ordered IrPSe<sub>0.75</sub>S<sub>0.25</sub> (R3, #146)
functional: HSE06
mass density: 10.08 g cm⁻³
average nearest-neighbor distance: 2.291 angstrom
a: 8.129 angstrom
cell parameter along the c axis: 10.03 angstrom
average distance from the Ir site to its 6 nearest neighbors: 2.414 angstrom

argyrodite Li<sub>6</sub>PS<sub>5</sub>Cl
functional: HSE06
mass density: 1.679 g cm⁻³
average nearest-neighbor distance: 2.306 angstrom
a: 10.20 angstrom
mean distance between the S site and its first-shell neighbors: 2.201 angstrom
experiment: a = 9.859 Å (cubic argyrodite, powder, XRD)

CdCa (Fd-3m, #227)
functional: r2SCAN
mass density: 4.986 g cm⁻³
average nearest-neighbor distance: 3.207 angstrom
a: 7.407 angstrom
minimum distance from Cd to any other atom: 3.207 angstrom

Fe<sub>2</sub>Cu<sub>6</sub>GeS<sub>8</sub> (P-4m2, #115)
functional: r2SCAN
remark: not the ground state
mass density: 4.622 g cm⁻³
average nearest-neighbor distance: 2.277 angstrom
a: 7.475 angstrom
cell parameter along the c axis: 5.287 angstrom
average distance from the Ge site to its 4 nearest neighbors: 2.259 angstrom

CdSrSCl<sub>2</sub> (P2/m, #10)
functional: r2SCAN+rVV10
mass density: 3.893 g cm⁻³
average nearest-neighbor distance: 2.733 angstrom
a: 7.069 angstrom
b-axis length: 4.057 angstrom
cell parameter along the c axis: 9.397 angstrom
β angle of the conventional unit cell: 106.4 °

cubic Ca<sub>2</sub>Ge
functional: r2SCAN
mass density: 2.741 g cm⁻³
average nearest-neighbor distance: 3.109 angstrom
a: 7.180 angstrom
average distance from the Ca site to its 4 nearest neighbors: 3.109 angstrom

L12 Al<sub>3</sub>Zr (Pm-3m, #221)
functional: PBEsol
mass density: 4.233 g cm⁻³
average nearest-neighbor distance: 2.880 angstrom
a: 4.072 angstrom
average distance from the Al site to its 12 nearest neighbors: 2.880 angstrom
experiment: a = 4.05 Å (L1_2, precipitate in Al-Li alloys); Al3Zr (I4/mmm): density 4.098 g/cm³ (X-ray density)

AlW<sub>3</sub> (P4/mmm, #123)
functional: r2SCAN
mass density: 15.38 g cm⁻³
average nearest-neighbor distance: 2.724 angstrom
a: 3.295 angstrom
cell parameter along the c axis: 5.751 angstrom
average distance from the W site to its 14 nearest neighbors: 2.922 angstrom

Ag<sub>2</sub>CuLiCl<sub>4</sub> (Amm2, #38)
functional: PBEsol
mass density: 4.019 g cm⁻³
average nearest-neighbor distance: 2.371 angstrom

Co<sub>2</sub>BaH<sub>6</sub> (P6/mmm, #191)
functional: r2SCAN
mass density: 4.903 g cm⁻³
average nearest-neighbor distance: 1.760 angstrom
a: 4.527 angstrom
cell parameter along the c axis: 4.985 angstrom
average distance from the H site to its 2 nearest neighbors: 1.641 angstrom

B3N (Cmmm)
functional: r2SCAN+rVV10
mass density: 1.313 g cm⁻³
average nearest-neighbor distance: 1.498 angstrom
a: 5.904 angstrom
b-axis length: 5.986 angstrom
cell parameter along the c axis: 6.646 angstrom
average distance from the B site to its 3 nearest neighbors: 1.648 angstrom

AuMn<sub>3</sub>V<sub>2</sub> (P6<sub>3</sub>/mmc, #194)
functional: PBEsol
mass density: 10.21 g cm⁻³
average nearest-neighbor distance: 2.388 angstrom
a: 4.630 angstrom
cell parameter along the c axis: 8.124 angstrom
average distance from the V site to its 16 nearest neighbors: 2.809 angstrom

Bi<sub>5</sub>SnHg<sub>2</sub> (Cm, #8)
functional: PBEsol
mass density: 11.28 g cm⁻³
average nearest-neighbor distance: 3.111 angstrom
a: 9.651 angstrom
b-axis length: 8.796 angstrom
cell parameter along the c axis: 7.006 angstrom
β angle of the conventional unit cell: 129.2 °

CSi5 (P3m1)
functional: r2SCAN
mass density: 2.534 g cm⁻³
average nearest-neighbor distance: 2.134 angstrom
a: 3.580 angstrom
cell parameter along the c axis: 18.00 angstrom
average distance from the C site to its 4 nearest neighbors: 2.084 angstrom

Mg<sub>3</sub>S<sub>2</sub>Se (Imm2, #44)
functional: HSE06
mass density: 2.514 g cm⁻³
average nearest-neighbor distance: 2.469 angstrom

Ni<sub>4</sub>AuHf (F-43m, #216)
functional: PBEsol
mass density: 13.37 g cm⁻³
average nearest-neighbor distance: 2.507 angstrom
a: 6.718 angstrom
average distance from the Au site to its 16 nearest neighbors: 2.816 angstrom